Formula  Space group  Functional  Atomic volume [Å3/atom]  measured
PbSn4S5  I4/mmm, no. 139  optB88-vdW  26.3  -
AgPO3 (silver(I) metaphosphate)  R3m, no. 160  rev-vdW-DF2  13.7  AgPO3 (P21/c): volume 13.24 Å³/atom (293 K, diffraction)